First-principles data

Task: estimate the r²SCAN result for a vanadium dopant on a silicon site (site 5 of 5) in 15R-silicon carbide (site fraction 1/35).
Answer: lattice parameter a 3.084 angstrom, lattice parameter c 37.84 angstrom, average distance from the dopant site to its 4 nearest neighbors 1.969 angstrom and volumetric strain based on volume per atom 0.564 %

Task: estimate the r²SCAN result for La2Ni2Ga (space group P4/mbm).
Answer: lattice parameter a 7.362 angstrom and lattice parameter c 3.899 angstrom

Task: estimate the r²SCAN result for a silicon dopant on a gallium site (Si(Ga)) (next to 3 As and 1 P) in In5Ga3PAs7 (space group Pmm2) (site fraction 1/6).
Answer: lattice parameter a 4.183 angstrom, lattice parameter b 8.418 angstrom, lattice parameter c 11.79 angstrom, average distance from the dopant site to its 4 nearest neighbors 2.404 angstrom and volumetric strain based on volume per atom 0.111 %

Q: What does r²SCAN give for KNa2CrO4 (space group I-42m)?
A: The lattice parameter a is 5.737 angstrom and the lattice parameter c is 7.155 angstrom.

Task: estimate the PBEsol result for a molybdenum dopant on a tungsten site (Mo(W)) in tungsten trioxide (WO3) (space group P212121) (site fraction 1/8) (remark: doubtful: the cells may differ in a second way, such as a distortion that only some of them made, so their differences needn't come from the stated change).
Answer: lattice parameter a 5.445 angstrom, lattice parameter b 5.455 angstrom, lattice parameter c 7.408 angstrom and volumetric strain based on volume per atom 0.825 %

Task: estimate the r²SCAN result for RuSnSe (space group P21/c).
Answer: lattice parameter a 6.468 angstrom, lattice parameter b 6.331 angstrom, lattice parameter c 6.469 angstrom, ρ 8.134 g/cc, average nearest-neighbor distance ⟨dNN⟩ 2.500 angstrom and β (conventional cell) 112.9 °

Task: estimate the r²SCAN result for BaAu3Bi3 (space group P63/m).
Answer: lattice parameter a 9.738 angstrom and lattice parameter c 4.884 angstrom

Q: What does r²SCAN+rVV10 give for TiMo3Se2Te6 (space group P3m1)?
A: The lattice parameter a is 3.528 angstrom and the lattice parameter c is 27.65 angstrom.

Task: estimate the r²SCAN result for a bismuth dopant on a tellurium site (Bi(Te)) (site 4 of 5) in Hg5ZnSeTe5 (space group P1) (site fraction 1/15).
Answer: lattice parameter a 4.523 angstrom, lattice parameter b 9.134 angstrom, lattice parameter c 10.24 angstrom, average distance from the dopant site to its 4 nearest neighbors 2.784 angstrom and volumetric strain based on volume per atom 0.234 %

Q: What does r²SCAN give for a lithium dopant on a zinc site (Li(Zn)) in Cd3ZnS4 (space group R3m) (site fraction 1/4)?
A: The lattice parameter a is 4.061 angstrom, the lattice parameter c is 40.17 angstrom, the average distance from the dopant site to its 4 nearest neighbors is 2.472 angstrom and the volumetric strain based on volume per atom is 0.112 %.

Task: estimate the r²SCAN result for a silicon dopant on a phosphorus site (Si(P)) (site 1 of 2) in Ga4PAsSb2 (space group Cm) (site fraction 1/4).
Answer: lattice parameter a 13.73 angstrom, lattice parameter b 4.095 angstrom, lattice parameter c 14.44 angstrom, average distance from the dopant site to its 4 nearest neighbors 2.399 angstrom and volumetric strain based on volume per atom 0.357 %

Task: estimate the PBEsol result for a niobium dopant on a tungsten site (Nb(W)) in CrWN2 (space group Cm) (site fraction 1/8).
Answer: lattice parameter a 4.919 angstrom, lattice parameter b 2.886 angstrom, lattice parameter c 5.496 angstrom, average distance from the dopant site to its 6 nearest neighbors 2.161 angstrom and volumetric strain based on volume per atom 0.307 %

Task: estimate the r²SCAN result for a chlorine dopant on a sulfur site (Cl(S)) (next to 3 Cu and 1 S) in NaCu4S4 (space group P-3m1) (x_Cl = 25%).
Answer: lattice parameter a 3.717 angstrom, lattice parameter c 13.99 angstrom, average distance from the dopant site to its 4 nearest neighbors 2.635 angstrom and volumetric strain based on volume per atom 11.42 %

Task: estimate the r²SCAN result for a gallium dopant on a tin site (Ga(Sn)) (10-fold site) in Pt2Sn3 (space group P63/mmc) (x_Ga = 16.7%).
Answer: lattice parameter a 4.288 angstrom, lattice parameter c 13.09 angstrom, average distance from the dopant site to its 10 nearest neighbors 2.967 angstrom and volumetric strain based on volume per atom -3.506 %

Q: What does r²SCAN give for Au3Ag2In3 (space group P63/mcm)?
A: The lattice parameter a is 8.101 angstrom, the lattice parameter c is 5.781 angstrom, the ρ is 11.64 g/cc, the average nearest-neighbor distance ⟨dNN⟩ is 2.759 angstrom and the minimum interatomic distance is 2.715 angstrom.

Task: estimate the r²SCAN result for RuAl2 (space group I4/mmm).
Answer: lattice parameter a 3.122 angstrom and lattice parameter c 8.443 angstrom

Q: What does r²SCAN give for a zirconium dopant on an indium site (Zr(In)) in indium nitride (InN) (space group F-43m) (x_Zr = 3.7%)?
A: The lattice parameter a is 5.004 angstrom, the average distance from the dopant site to its 4 nearest neighbors is 2.088 angstrom and the volumetric strain based on volume per atom is 0.286 %.

Q: What does r²SCAN give for MnFe6CoB4 (space group Cmm2)?
A: The lattice parameter a is 4.212 angstrom, the lattice parameter b is 7.219 angstrom and the lattice parameter c is 7.243 angstrom.

Task: estimate the r²SCAN result for a silicon dopant on a phosphorus site (Si(P)) (next to 1 La, 2 Sc and 3 Y) in LaY2ScP4 (space group P2/m) (site fraction 1/16).
Answer: lattice parameter a 6.984 angstrom, lattice parameter b 4.044 angstrom, lattice parameter c 7.002 angstrom, average distance from the dopant site to its 6 nearest neighbors 2.899 angstrom and volumetric strain based on volume per atom 0.478 %

Q: What does r²SCAN give for HfZr4MoN6 (space group Pm)?
A: The lattice parameter a is 3.121 angstrom, the lattice parameter b is 5.525 angstrom and the lattice parameter c is 8.227 angstrom.

Task: estimate the r²SCAN result for SrAu2AgZn2 (space group P-3m1).
Answer: lattice parameter a 4.472 angstrom and lattice parameter c 7.171 angstrom

Q: What does r²SCAN+D3(BJ) give for an antimony dopant on a sulfur site (Sb(S)) (site 2 of 7) in Nb2Mo2S7Se (space group Pm) (site fraction 1/14)?
A: The lattice parameter a is 5.655 angstrom, the lattice parameter b is 3.255 angstrom, the lattice parameter c is 12.39 angstrom, the average distance from the dopant site to its 3 nearest neighbors is 2.919 angstrom and the volumetric strain based on volume per atom is -0.008 %.

Q: What does PBEsol give for a gadolinium dopant on a cadmium site (Gd(Cd)) in černýite (copper cadmium tin sulfide) (site fraction 1/4)?
A: The lattice parameter a is 5.592 angstrom, the lattice parameter c is 10.80 angstrom, the average distance from the dopant site to its 4 nearest neighbors is 2.632 angstrom and the volumetric strain based on volume per atom is 1.980 %.

Task: estimate the r²SCAN result for a silver dopant on a mercury site (Ag(Hg)) (site 2 of 4) in BeHg2Te3 (space group P3m1) (x_Ag = 25%).
Answer: lattice parameter a 4.328 angstrom, lattice parameter c 22.26 angstrom, average distance from the dopant site to its 4 nearest neighbors 2.743 angstrom and volumetric strain based on volume per atom -3.272 %

Task: estimate the r²SCAN+D3(BJ) result for NbTi2Mo2S10 (space group Cm).
Answer: lattice parameter a 27.45 angstrom, lattice parameter b 3.249 angstrom, lattice parameter c 6.297 angstrom, ρ 4.192 g/cc, average nearest-neighbor distance ⟨dNN⟩ 2.416 angstrom and β (conventional cell) 98.38 °

Q: What does HSE06 give for a vanadium dopant on a silicon site in K2NiF4-type dicalcium silicate (site fraction 1/9)?
A: The lattice parameter a is 3.593 angstrom, the lattice parameter c is 11.62 angstrom, the average distance from the dopant site to its 6 nearest neighbors is 1.887 angstrom and the volumetric strain based on volume per atom is 1.472 %.

Q: What does r²SCAN give for a phosphorus dopant on a germanium site (P(Ge)) (site 3 of 5) in SnGe5Si8 (space group Imm2) (site fraction 1/10)?
A: The lattice parameter a is 3.936 angstrom, the lattice parameter b is 3.951 angstrom, the lattice parameter c is 39.04 angstrom, the average distance from the dopant site to its 4 nearest neighbors is 2.381 angstrom and the volumetric strain based on volume per atom is -1.031 %.

Q: What does r²SCAN give for a carbon dopant on a nitrogen site (C(N)) in nickel nitride (Ni3N) (space group P6322) (site fraction 1/6)?
A: The lattice parameter a is 4.564 angstrom, the lattice parameter c is 4.252 angstrom, the average distance from the dopant site to its 6 nearest neighbors is 1.868 angstrom and the volumetric strain based on volume per atom is -0.114 %.

Task: estimate the r²SCAN result for La2Rh2Au (space group P2/m).
Answer: lattice parameter a 3.982 angstrom, lattice parameter b 3.897 angstrom, lattice parameter c 7.734 angstrom, ρ 9.741 g/cc, average nearest-neighbor distance ⟨dNN⟩ 2.783 angstrom and mean nearest-neighbour (NN) distance of rhodium for a coordination number of 7 2.839 angstrom

Q: What does PBEsol give for palladium diselenide (PdSe2) (space group Pbca)?
A: The lattice parameter a is 6.138 angstrom, the lattice parameter b is 6.141 angstrom and the lattice parameter c is 6.141 angstrom.
When it is measured, a = 5.77, b = 5.91, c = 7.73 Å (orthorhombic puckered pentagonal layered, single crystal, 300 K, Pbca setting, single-crystal X-ray diffraction, on the paper's own axes).

Task: estimate the r²SCAN result for MgLa2Co2 (space group Immm).
Answer: lattice parameter a 4.417 angstrom, lattice parameter b 5.795 angstrom, lattice parameter c 8.598 angstrom, ρ 6.337 g/cc, average nearest-neighbor distance ⟨dNN⟩ 2.675 angstrom and minimum interatomic distance 2.206 angstrom

Task: estimate the r²SCAN result for B2 TiZn.
Answer: lattice parameter a 3.124 angstrom
In experiments on it, a = 3.146 Å (B2 (CsCl type)).